Mg2Zn3S5 (R3m), +1.12% shear strain between [1-100] and [11-20] by HSE06 → calculated smallest direct gap 3.482 eV, E(ε) − E(0) 0.230 meV per atom, shear component of the stress tensor 0.312 GPa
tin disulfide (No. 227), shear strain of +3.6% between the [001] and [110] directions by HSE06 → calculated smallest direct gap 2.073 eV [expt.: unstrained SnS2 (P-3m1): smallest direct gap 2.88 eV (optical measurement)]
silver diphosphide (No. 14) by evGW0@r2SCAN → calculated smallest direct gap 1.202 eV
Sr₄N₂Se (No. 63), lattice fixed to that of Ca₄N₂Se by HSE06 → calculated smallest direct gap 1.550 eV
Ca₂SnGeSe₄ (No. 10), biaxial ε_∥ = -0.75%, (001) plane by r2SCAN → calculated smallest direct gap 1.260 eV
CsK2F3 (P-3m1) by r2SCAN → calculated smallest direct gap 6.669 eV
RuAsSe (No. 14) by HSE06 → calculated smallest direct gap 1.605 eV
Sc2O3 (R-3) by TASK → calculated smallest direct gap 5.411 eV [expt.: Sc2O3 (Ia-3): band gap 6.3 eV]
CdZn3Se3Te (Cm), +3% uniaxial strain along [001] by PBEsol → calculated smallest direct gap 0.194 eV
orthorhombic MgSiN2 (Pna21), +2.4% uniaxial strain along [100] by M05 → calculated smallest direct gap 7.219 eV [expt.: MgSiN2 (Pna21): smallest direct gap 6.35 eV (film, optical transmittance)]
NSe₂ (No. 204) by HSE06+D3(BJ) → calculated smallest direct gap 0.637 eV
Li₂BaCaSb₂ (No. 164) by HSE06 → calculated smallest direct gap 1.370 eV
orthorhombic barium disilicide, biaxial ε_∥ = -1.6%, (010) plane by WC → calculated smallest direct gap 0.807 eV [expt.: BaSi2 (Pnma): smallest direct gap 1.39 eV (film, 500 nm, 295 K, direct absorption edge from photocurrent spectrum)]
MgBeCd₄Se₂Te₄ (No. 5), [010] axis strained uniaxially by +1% by PBE0 → calculated smallest direct gap 2.352 eV
barium monoferrite (BaFe₂S₄) by TASK → calculated smallest direct gap 2.046 eV
CsNa₂LaCl₆ (No. 146) by HISS → calculated smallest direct gap 7.254 eV, arithmetic mean of the Voigt and Reuss shear moduli 6.07 GPa, Hill-averaged Young's modulus 15.94 GPa, C11 23.35 GPa, C12 12.10 GPa, C13 9.25 GPa
Ga₃AlAs₂Sb₂ (No. 156) by r2SCAN0 → calculated smallest direct gap 1.045 eV
Cs2PbZn2O4 (C2/m) by r2SCAN → calculated smallest direct gap 2.221 eV
Sr₂ZnO₃ (No. 44), lattice fixed to that of Sr₂CdO₃ by r2SCAN → calculated smallest direct gap 2.163 eV
vacancy-ordered double perovskite cesium zirconium bromide, lattice fixed to that of Rb₂ZrBr₆ by HSE06 → calculated smallest direct gap 3.817 eV [expt.: Cs2ZrBr6 (Fm-3m): optical gap 3.76 eV (nanostructure, UV-visible absorption onset)]
aluminum monoxycarbide (No. 115) by HSE06 → calculated smallest direct gap 2.341 eV
calcium oxide (No. 194), biaxial ε_∥ = +1.5%, (0001) plane by HSE06 → calculated smallest direct gap 4.944 eV [expt.: unstrained CaO (Fm-3m): smallest direct gap 7.08 eV (assigned to Γ though others put the least direct gap at X, at an unstated temperature)]
silicon carbide (No. 136), -3% strain along the [100] axis, no transverse cell relaxation by GW (G₀W₀@r2SCAN) → calculated smallest direct gap 3.694 eV [expt.: unstrained SiC (cubic, F-43m): smallest direct gap 6.0 eV (300 K)]
silver hexafluorotantalate (No. 132) by mBEEF → calculated smallest direct gap 4.083 eV
Fr₂CuAgO₄ (No. 38), [100] axis strained uniaxially by +2% by PBEsol → calculated smallest direct gap 1.148 eV
Rb₂HfI₆ (No. 148) by r2SCAN → calculated smallest direct gap 2.538 eV
Y6MoO12 (R-3) by r2SCAN → calculated smallest direct gap 2.702 eV
LuSbO₄ (No. 88) by r2SCAN+D3(BJ) → calculated smallest direct gap 3.090 eV
InAlB₂N₄ (No. 6), [001] axis strained uniaxially by -2.25% by vdW-DF-cx → calculated smallest direct gap 2.547 eV
ScInAl2N4 (P-4m2), -2.4% biaxial strain in the (100) plane by DSH → calculated smallest direct gap 3.553 eV
BaPbF₄ (No. 123) by DD-r2SCANH → calculated smallest direct gap 8.425 eV
CsMg₂Zn₂As₃ (No. 47) by HSE06 → calculated smallest direct gap 1.485 eV